Computed values

formula & space group & system & experiment & method & remark & result \\
\hline
monoclinic Cd$_{4}$Sb$_{6}$ICl & C2, monoclinic & - & - & PET-OMat-S (machine-learned potential) & - & minimum optical phonon frequency ω$_{min}$ at the Γ point (imaginary modes negative) 24.42 cm-1 \\
orthorhombic Sn$_{2}$GeSiO$_{8}$ & Cmmm, orthorhombic & - & - & DFT-PBEsol & - & electron effective mass m* 0.23 mₑ \\
tetragonal HfZr$_{2}$NbO$_{8}$ & I-4, tetragonal & -2% [001] uniaxial strain & - & DFT (LDA) & doubtful & D(E) averaged from about 0.4 eV below to about 0.4 eV above E$_{F}$ 0.328 states/eV per atom \\
triclinic MgZrS$_{3}$ & P1, triclinic & - & - & DFT-r2SCAN & - & V/N 21.9 Å3/atom \\
monoclinic ZrTi$_{6}$N$_{7}$ & C2/m, monoclinic & (001) biaxial strain, ε = -1.5% & - & DFT-PBEsol & - & maximum distance from Zr to its first-shell neighbors 2.210 Å; (001) out-of-plane strain 0.906 % \\
trigonal ordered W$_{0.5}$Mo$_{0.5}$Al$_{5}$ & P312, trigonal & - & - & PET-OMat-S (machine-learned potential) & without LO-TO splitting & highest-frequency Γ mode without LO–TO splitting 392 cm-1 \\
orthorhombic CdZn$_{3}$S$_{2}$Te$_{2}$ & Cmm2, orthorhombic & +1.5% [001] uniaxial strain & - & DFT-r2SCAN & - & V/N 25.4 Å3/atom \\
orthorhombic ordered In$_{0.4}$Ga$_{0.6}$Sb & Imm2, orthorhombic & -3.6% [100] uniaxial strain & - & PET-MAD-S 1.6 (machine-learned potential) & - & total energy per atom referenced to zero strain 8.387 meV per atom; uniaxial stress (tension positive) -2.426 GPa \\
tetragonal Hf$_{2}$Nb$_{2}$CrN$_{5}$ & I4/mmm, tetragonal & (001) biaxial strain, ε = -2.4% & - & DFT-PBEsol & - & V/N 10.2 Å3/atom \\
orthorhombic CsRb$_{5}$Au$_{2}$Ge$_{8}$ & Pmm2, orthorhombic & (001) biaxial strain, ε = -1.6% & - & SevenNet-l3i5+D3(BJ) (machine-learned potential) & - & total energy per atom referenced to zero strain 1.331 meV per atom; direction-averaged in-plane stress σ$_{ip}$ (positive for tension) -0.430 GPa \\
orthorhombic Mn$_{4}$As$_{2}$P & Cmcm, orthorhombic & - & - & DFT-PBE & - & E$_{f}$ -0.27 eV atom⁻¹ \\
rhombohedral CuCo & R-3m, rhombohedral & - & - & DFT-r2SCAN & - & magnetization M 0.90 Bohr magnetons per atom \\
orthorhombic Sr$_{2}$TiHfO$_{6}$ & Amm2, orthorhombic & (001) biaxial strain, ε = -1% & - & DFT-PBE & - & V/N 13.3 Å3/atom \\
tetragonal YAgTe$_{2}$ & P-42$_{1}$m, tetragonal & +2% [110] uniaxial strain & - & DFT-PBEsol & - & total energy per atom referenced to zero strain 2.055 meV per atom; uniaxial stress (tension positive) 1.177 GPa \\
hexagonal LaSi$_{2}$ & P6/mmm, hexagonal & - & LaSi2 (I41/amd): formation enthalpy -44.4 kcal/mol (298 K) & DFT-PBE & - & E$_{f}$ -0.63 eV atom⁻¹ \\
trigonal ordered Mg$_{0.5}$Cd$_{0.5}$Se & P3m1, trigonal & lattice fixed to that of MgCdS$_{2}$ & - & PBE0@PBE & - & computed direct band gap 3.396 eV \\
Hf6Ni16Sn6Ge & Fm-3m & - & - & DFT-PBE & - & V/N 15.0 Å3/atom \\
trigonal MgNiO$_{2}$ & P-3m1, trigonal & - & - & DFT-PBE & doubtful & relative energy vs. P3m1 ordering 38.05 meV per atom \\
AuGaSSe & Cm & - & - & PBE+D3(BJ) & - & E$_{f}$ -0.12 eV atom⁻¹ \\
BeHg3Zn2S6 & Cm & - & - & DFT (LDA) & - & electron effective mass m* 0.07 mₑ \\
VHfTa2Si2 & Amm2 & at 6 GPa & - & rSCAN & - & D(E) averaged from about 0.2 eV below to about 0.2 eV above E$_{F}$ 0.648 states/eV per atom \\
Hf5NbC6 & C2/m & - & - & RPBE & - & computed energy gap 0.00 eV \\
rhombohedral WSSe & R3m, rhombohedral & - & WSSe (R3m): optical gap 1.77 eV (film, 1 layer, 295 K, micro-photoluminescence peak) & optB88-vdW & - & computed energy gap 0.83 eV \\
chalcopyrite BeSiN$_{2}$ & - & - & - & DFT-PBE & - & computed direct band gap 3.560 eV \\
orthorhombic AgTlS & Pnma, orthorhombic & - & - & AM05 & - & reciprocal of the direction-averaged inverse hole effective mass 1.029 mₑ \\
trigonal Cd$_{2}$BeS$_{2}$Se & P3m1, trigonal & - & - & PET-OMat-S (machine-learned potential) & - & minimum optical phonon frequency ω$_{min}$ at the Γ point (imaginary modes negative) 37.31 cm-1 \\
trigonal TiS$_{2}$ & P-3m1, trigonal & (0001) biaxial strain, ε = +1.2% & unstrained TiS2 (P-3m1): volume 18.96 Å³/atom (diffraction) & DFT (LDA) & - & V/N 17.6 Å3/atom \\
orthorhombic Mg$_{3}$CoF$_{8}$ & Cmmm, orthorhombic & (100) biaxial strain, ε = -1% & - & DFT-PBEsol & - & maximum distance from F to its first-shell neighbors 2.026 Å; (100) out-of-plane strain 0.434 % \\
monoclinic Hf$_{3}$ZrS$_{7}$Se & Cm, monoclinic & - & - & DFT-PBE & - & reciprocal of the direction-averaged inverse hole effective mass 0.314 mₑ \\
hexagonal AuCdSn$_{2}$ & P-6m2, hexagonal & +2.4% [11-20] uniaxial strain & - & DFT-PBE & - & V/N 25.9 Å3/atom \\
L11 NiCu & R-3m, rhombohedral & (0001) biaxial strain, ε = +2% & - & DFT-PBE & doubtful & D(E) averaged from about 0.2 eV below to about 0.2 eV above E$_{F}$ 0.885 states/eV per atom; near-E$_{F}$ spin polarization -24.95 % \\
monoclinic CaBAs & C2/m, monoclinic & - & - & DFT-r2SCAN & - & E$_{f}$ 0.15 eV atom⁻¹ \\